{"compound": "orthorhombic Ca₂PN₃", "space_group": "No. 64", "method": "r²SCAN+rVV10", "volume [Å³/atom]": 12}
{"compound": "monoclinic PdCoLiF₆", "space_group": "No. 12", "method": "r2SCAN", "volume [Å³/atom]": 11}
{"compound": "cubic NiFe₂Si", "space_group": "No. 216", "method": "r2SCAN", "volume [Å³/atom]": 11}
{"compound": "tetragonal RhRuLiSb", "space_group": "No. 129", "system": "without spin polarization", "method": "r2SCAN", "volume [Å³/atom]": 14}
{"compound": "rhombohedral Nb₂CS₂", "space_group": "No. 166", "method": "r²SCAN+D3", "volume [Å³/atom]": 16, "experimental value": "volume = 15.76 Å³/atom (diffraction)"}
{"compound": "rhombohedral RbICl", "space_group": "No. 148", "method": "PBE", "volume [Å³/atom]": 63}
{"compound": "monoclinic zirconium dichloride", "space_group": "No. 12", "method": "r²SCAN+D4", "volume [Å³/atom]": 24, "experimental value": "ZrCl2 (R3m): volume = 21.33 Å³/atom (diffraction)"}
{"compound": "Li8V2O9", "space_group": "P-1", "method": "r2SCAN", "volume [Å³/atom]": 10}
{"compound": "rhombohedral WHgPb₂O₆", "space_group": "No. 146", "method": "r2SCAN", "volume [Å³/atom]": 15}
{"compound": "CsMoCl4", "space_group": "Cmcm", "method": "r²SCAN+rVV10", "volume [Å³/atom]": 31}
{"compound": "orthorhombic Ti₂ThBaO₆", "space_group": "No. 26", "method": "r²SCAN+U", "volume [Å³/atom]": 13}
{"compound": "rhombohedral Mo₂Ta₃Zr₆C₉", "space_group": "No. 166", "system": "without spin polarization", "method": "r2SCAN", "volume [Å³/atom]": 13}
{"compound": "rhombohedral lithium hexafluoroaurate", "space_group": "No. 167", "method": "r2SCAN", "volume [Å³/atom]": 13}
{"compound": "trigonal Sn₂CuY₂Li", "space_group": "No. 156", "method": "r2SCAN", "volume [Å³/atom]": 22}
{"compound": "trigonal ordered BiSe₀.₅S₀.₅", "space_group": "No. 156", "method": "r²SCAN+rVV10", "volume [Å³/atom]": 29}
{"compound": "orthorhombic TiPrO₂N", "space_group": "No. 33", "method": "PBE", "volume [Å³/atom]": 12}
{"compound": "monoclinic W₂BeF₈", "space_group": "No. 5", "method": "r²SCAN+U", "volume [Å³/atom]": 15}
{"compound": "Hf2VCo", "space_group": "Fm-3m", "method": "r2SCAN", "volume [Å³/atom]": 17}
{"compound": "tetragonal TaTl₂CsTe₄", "space_group": "No. 121", "method": "r²SCAN+rVV10", "volume [Å³/atom]": 39}
{"compound": "orthorhombic Cd₃Mn₃As₂Te₃", "space_group": "No. 44", "method": "r²SCAN+rVV10", "volume [Å³/atom]": 28}
{"compound": "cubic IrPdBa₂O₆", "space_group": "No. 225", "method": "r2SCAN", "volume [Å³/atom]": 14}
{"compound": "BaTcP", "space_group": "P4/nmm", "method": "PBEsol", "volume [Å³/atom]": 27}
{"compound": "K2ZrSiO5", "space_group": "P4/nmm", "method": "r2SCAN", "volume [Å³/atom]": 15}
{"compound": "hexagonal AgCa", "space_group": "No. 194", "method": "r2SCAN", "volume [Å³/atom]": 28, "experimental value": "AgCa (Cmcm): volume = 27.22 Å³/atom (diffraction)"}